Simulation summary

rVV10 predicts that TaWReS6 (Cm) has a bulk modulus of 58 GPa. PET-OMAD-S (machine-learned potential) predicts that In4Al2P2Sb3As (Pm) has a bulk modulus of 53 GPa. PBEsol gives MoNb$_2$W$_5$ (Immm, #71) a bulk modulus of 281 GPa. Stillinger-Weber (force field) predicts that Hg$_3$STe$_2$ (Imm2, #44) has a bulk modulus of 48 GPa. r2SCAN predicts that AlInMgO$_6$Sn (R3, #146) has a bulk modulus of 188 GPa. PET-MAD-S 1.6 (machine-learned potential) predicts that MoN$_6$Nb$_5$ (P$\bar{3}$1m, #162) has a bulk modulus of 289 GPa. HISS gives BaCoGa6 (P4/mmm) a bulk modulus of 76 GPa. PBEsol predicts that Sc4Pd2Ag (R-3m) has a bulk modulus of 92 GPa. PBEsol predicts that GaNi$_2$Sc$_4$Zn (R$\bar{3}$m, #166) has a bulk modulus of 102 GPa. PBEsol gives Co$_3$Mn (R$\bar{3}$m, #166) (remark: doubtful) a bulk modulus of 217 GPa. PBEsol predicts that Cd4 S1 Se1 Te2 (I-4) has a bulk modulus of 49 GPa. PET-MAD-S 1.6 (machine-learned potential) predicts that CdHg$_5$Mg$_4$Te$_{10}$ (C2, #5) has a bulk modulus of 38 GPa. PET-OMAD-S (machine-learned potential) gives Cd$_4$GePt$_4$Si$_3$ (Pm, #6) (remark: doubtful: it relaxed to a cell whose proportions differ from the given one's by over 8%) a bulk modulus of 132 GPa. MACE-MPA-0 (machine-learned potential) gives Mg$_2$N$_2$Zn (C2/m, #12) (remark: doubtful: it relaxed to a cell whose proportions differ from the given one's by over 8%) a bulk modulus of 83 GPa. PBEsol predicts that AuGaSr$_4$ (P4/mmm, #123) has a bulk modulus of 23 GPa. PBEsol predicts that c-N$_4$Zr$_3$ (I$\bar{4}$3d, #220) has a bulk modulus of 246 GPa. As measured, N4Zr3 (I-43d) has a bulk modulus of 219 GPa (cubic (c-N4Zr3)). PBEsol gives CdSn$_3$Te$_4$ (Pm$\bar{3}$m, #221) a bulk modulus of 50 GPa. PET-OMat-S+D3(BJ) (machine-learned potential) gives In3GaS6 (P1) a bulk modulus of 30 GPa. PET-MAD-S 1.6 (machine-learned potential) predicts that Al$_2$GaHf$_3$PdRh$_2$ (Amm2, #38) has a bulk modulus of 153 GPa. PET-OMat-S (machine-learned potential) predicts that RuPtNiAl3 (P4mm) has a bulk modulus of 178 GPa. PBEsol gives RuCoAl2 (Cmmm) (remark: doubtful: it relaxed to a cell whose proportions differ from the given one's by over 8%) a bulk modulus of 203 GPa. MACE-MPA-0 (machine-learned potential) gives MnNi3Te2Se2 (Cmm2) a bulk modulus of 44 GPa. MACE-MPA-0 (machine-learned potential) gives Nb$_3$Ni$_4$Ta (I4mm, #107) a bulk modulus of 150 GPa. MACE-MPA-0+D3(BJ) (machine-learned potential) gives AlAs$_5$In$_4$ (I$\bar{4}$, #82) a bulk modulus of 62 GPa. PBEsol predicts that MgGaAlSe2Te2 (C2) has a bulk modulus of 33 GPa. PBEsol predicts that BaSr$_2$Zn (P4/mmm, #123) has a bulk modulus of 16 GPa. SevenNet-0 (machine-learned potential) predicts that NiSi (Pmmn, #59) (remark: doubtful: it relaxed to a cell whose proportions differ from the given one's by over 8%) has a bulk modulus of 170 GPa. Experiment gives NiSi (Pmmn) a bulk modulus of 162 GPa (powder, 300 K, diamond anvil cell XRD to 44 GPa). SevenNet-l3i5 (machine-learned potential) gives FeHfMnSi$_2$ (I$\bar{4}$m2, #119) a bulk modulus of 158 GPa. PET-MAD-S 1.6 (machine-learned potential) predicts that BeZnGe2As4 (I-42m) has a bulk modulus of 67 GPa. PET-OMat-S (machine-learned potential) predicts that Cu$_3$SiTi$_2$ (P6$_3$/mmc, #194) has a bulk modulus of 137 GPa. r2SCAN gives Hf2VSi2Ge (Cmmm) a bulk modulus of 132 GPa. PET-MAD-S 1.6 (machine-learned potential) predicts that Zr3MoHf2Ta2C4N4 (C2/m) has a bulk modulus of 232 GPa.